DFT results

[HSE] hexagonal Na₃P: theoretical smallest direct gap = 1.10 eV
[HSE] tetragonal Cd₅OS₄ (#119): theoretical smallest direct gap = 1.80 eV
[r2SCAN+rVV10] orthorhombic Cu₂MgSiSe₄ (#31): theoretical smallest direct gap = 1.36 eV
[HSE06+D3] GeSb4S7 (P-3m1): theoretical smallest direct gap = 0.61 eV, density = 4.86 g/cm^3, energy above the convex hull of competing phases = 94 meV atom⁻¹
[HSE] monoclinic YBi₃S₆ (#11): theoretical smallest direct gap = 2.00 eV
[HSE] orthorhombic GdScS₃ (#62): theoretical smallest direct gap = 2.90 eV, theoretical band gap including spin-orbit coupling = 2.77 eV; vs measured: band gap = 2.1 eV (optical band gap)
[HSE] β-Mg₂P₂O₇: theoretical smallest direct gap = 7.80 eV
[HSE] hexagonal VS (#194): theoretical smallest direct gap = 2.76 eV
[HSE] monoclinic SrMoO₄ (#12): theoretical smallest direct gap = 5.79 eV, density = 3.58 g/cm^3, energy above the convex hull of competing phases = 54 meV atom⁻¹; vs measured: SrMoO4 (I41/a): density = 4.662 g/cm³ (298 K)
[HSEsol] orthorhombic Ge₃Te₄ (#33): theoretical smallest direct gap = 0.69 eV, density = 5.72 g/cm^3, energy above the convex hull of competing phases = 60 meV atom⁻¹
[HSE] tetragonal B₂CS (#122): theoretical smallest direct gap = 2.22 eV
[HSE] SiSe (Cmc21): theoretical smallest direct gap = 1.06 eV
[HSE] wurtzite-stannite Cu₂CdSiS₄: theoretical smallest direct gap = 2.38 eV; vs measured: band gap = 2.45 eV (orthorhombic)
[HSE] rhombohedral Lu₂SiI₂ (#166): theoretical smallest direct gap = 1.04 eV
[HSEsol] monoclinic Ba₄P₂O (#14): theoretical smallest direct gap = 1.54 eV, theoretical band gap including spin-orbit coupling = 1.53 eV, density = 4.84 g/cm^3, energy above the convex hull of competing phases = -11 meV atom⁻¹
[HSE] tetragonal Hf₂TiO₆ (#136): theoretical smallest direct gap = 4.36 eV
[r2SCAN+U] cubic CaFe₃Ti₄O₁₂ (#204): theoretical smallest direct gap = 1.60 eV
[HSE] rhombohedral Ca₂Hf₇O₁₆ (#148): theoretical smallest direct gap = 6.01 eV, theoretical band gap including spin-orbit coupling = 5.98 eV
[HSE] cubic ZrOSe (#198): theoretical smallest direct gap = 3.62 eV
[r2SCAN+rVV10] tetragonal Al₂AsP (#122): theoretical smallest direct gap = 1.78 eV
[HSE] trigonal BaBAsO₅ (#152): theoretical smallest direct gap = 5.82 eV, theoretical band gap including spin-orbit coupling = 5.82 eV
[HSE] tetragonal In₂TeSe₄ (#87): theoretical smallest direct gap = 2.20 eV
[HSE06+D3] rhombohedral CdIn₄Sb₄S (#160): theoretical smallest direct gap = 0.42 eV, theoretical band gap including spin-orbit coupling = 0.16 eV, density = 5.70 g/cm^3, energy above the convex hull of competing phases = 39 meV atom⁻¹
[HSEsol] rhombohedral Bi₂MgSnO₆ (#146): theoretical smallest direct gap = 4.49 eV, theoretical band gap including spin-orbit coupling = 3.85 eV, density = 8.38 g/cm^3, energy above the convex hull of competing phases = 34 meV atom⁻¹
[r²SCAN] monoclinic CuZnScTe₃ (#12): theoretical smallest direct gap = 0.67 eV
[HSE] monoclinic Sr₄Ga₂O₇ (#14): theoretical smallest direct gap = 4.79 eV
[HSE] monoclinic Cd₂(SO₄)(OH)₂ (#15): theoretical smallest direct gap = 4.76 eV, density = 4.46 g/cm^3, energy above the convex hull of competing phases = -33 meV atom⁻¹; vs measured: density = 4.56 g/cm³ (β)
[r2SCAN0] ScAlO3 perovskite (Pnma): theoretical smallest direct gap = 7.97 eV, density = 4.37 g/cm^3, energy above the convex hull of competing phases = 15 meV atom⁻¹; vs measured: density = 4.28 g/cm³ (perovskite)
[B3LYP] tetragonal SiS₂ (#122): theoretical smallest direct gap = 4.82 eV, density = 2.13 g/cm^3, energy above the convex hull of competing phases = 72 meV atom⁻¹; vs measured: SiS2 (Ibam): density = 2020 kg/m³ (298 K)
[r2SCAN+U] rhombohedral Ag₄Mn₃O₈ (#155): theoretical smallest direct gap = 1.03 eV, theoretical band gap including spin-orbit coupling = 1.01 eV
[HSE] monoclinic Rb₂InGe₄As₇ (#8): theoretical smallest direct gap = 0.09 eV
[r²SCAN] ZrSnO4 (Cmmm): theoretical smallest direct gap = 2.84 eV